According to GGA-PBEsol, MgLuYAl (space group F-43m) has an average volume per atom of 23 Å³/atom.
According to r2SCAN meta-GGA, a (11-20)-oriented AgInSn surface (space group P3m1) (5.2 Å film) has a mean nearest-neighbour distance of 2.843 Å, a height difference between the highest and lowest nuclei in the film of 3.760 Å and a shortest interatomic contact of 2.832 Å.
At the SevenNet-0 (machine-learned potential) level, Ti2SiO6 (space group C2) shows an alloy formation enthalpy from the P3221 parent compounds SiO2 and TiO2 of -6.571 meV per atom.
At the GGA-PBE level, the (100) surface of ZnO (space group P42/mnm) (8.3 Å film) shows an ionization potential (IP) of 5.6 eV. Experiment gives ZnO (P63mc) an ionisation energy of 7.82 eV (photoemission threshold).
At the HSE06 hybrid DFT level, K2TeO3 (potassium tellurate(IV)) (space group P-3) shows a calculated electronic band gap of 4.8 eV.
According to GGA-PBEsol, a neutral O interstitial in CsLuAsBr (space group P-6m2) (32-atom cell) has a largest host-atom relaxation distance of 1.767 Å.
According to GGA-PBEsol, α-Sr2CrO4 has a cell length a of 3.751 Å and a c of 12.52 Å. As measured, it has a = 3.819, c = 12.505 Å (powder XRD).
At the WC level, SnGeSi4O12 (space group C2) shows a hole effective mass (harmonic mean over directions) of 3.008 m_e.
At the r2SCAN meta-GGA level, the (11-20) surface of CdHg2SeTe2 (space group P3m1) (9.2 Å film) shows a surface energy γ of 0.2 J/m^2.
At the r2SCAN meta-GGA level, Al3GaPAs3 (space group Pm) (remark: doubtful: it includes the strain energy of another functional's geometry) shows a formation energy per atom of -0.6 eV atom⁻¹.
According to GGA-PBEsol, gallium replacing gold in FeSi-type AuBe (1 in 16) (remark: doubtful) has a substitution energy E_sub of 0.3 eV.
At the GGA-PBEsol level, aluminum replacing silicon (site 1 of 3) in Pt2Ni6GeSi3 (space group Pm) (1 in 6) shows a substitution energy E_sub of -0.4 eV.
According to DFT-LDA, chalcopyrite silver indium ditelluride has an average volume per atom of 32 Å³/atom. Experiment gives it a volume of 33.02 Å³/atom (diffraction).
According to PBE+D3(BJ), an atomically thin sheet of 1T-hafnium(IV) sulfide (space group P-3m1) (1 layer) has a cleavage energy Ecl of 0.4 J/m^2.
According to PET-MAD-S 1.6 (machine-learned potential), neutral antisite antimony on the platinum sublattice in half-Heusler MgPtSb (24-atom cell, from the pure elements) has a formation energy of 2.8 eV.
At the r2SCAN meta-GGA level, Ge substituting for Si in β-Si3N4 (space group P63/m) (1 in 12) (remark: doubtful: it includes the strain energy of another functional's geometry) shows a substitution energy E_sub of 2.8 eV.
According to GGA-PBE, the (110) surface of ReTe2 (space group Pa-3) (6.9 Å film) (remark: doubtful: it includes the strain energy of another functional's geometry) has a surface energy γ of 1.0 J/m^2.
At the PBE+D3(BJ) level, a neutral iodine self-interstitial in Cd2Hg2Cl3I5 (space group Pmm2) (24-atom cell) shows a largest host-atom relaxation distance of 1.966 Å.
According to GGA-PBEsol, the (11-20) surface of CdZnSSe (space group R3m) (8.0 Å film) has a mean nearest-neighbour distance of 2.376 Å, a height difference between the highest and lowest nuclei in the film of 6.941 Å and a shortest interatomic contact of 2.280 Å.
According to DFT-LDA, a (11-20)-oriented BeGeAs2 surface (space group R3m) (5.7 Å film) has a surface energy γ of 1.0 J/m^2.
According to DFT-LDA, ordered Ga1.5Al0.5O3 (space group Cm) has a calculated widest DOS gap near the Fermi level EF of 2.382 eV and a calculated E_LUMO − E_HOMO of 2.382 eV. In the lab, Ga1.5Al0.5O3 (alloy, monoclinic beta, C2/m) shows a band gap of 5.15 eV (film, XPS energy loss onset).
At the r2SCAN meta-GGA level, indium replacing cadmium in alpha-anhydrous cadmium sulfate (space group Pmn21) (1 in 4) (remark: doubtful) shows a net spin magnetization integrated over the cell of 0.397 μB and a largest local spin magnetic moment μ_spin of 0.196 μB.
According to GGA-PBEsol, gallium replacing silicon (site 5 of 9) in ordered Ge0.1Si0.9 (space group R3m) (1 in 36) (remark: doubtful: two programs disagree under PBEsol) has a net spin magnetization integrated over the cell of 0.407 μB.
According to DFT-LDA, PdCu3As2 (space group P-4m2) has an average volume per atom of 14 Å³/atom.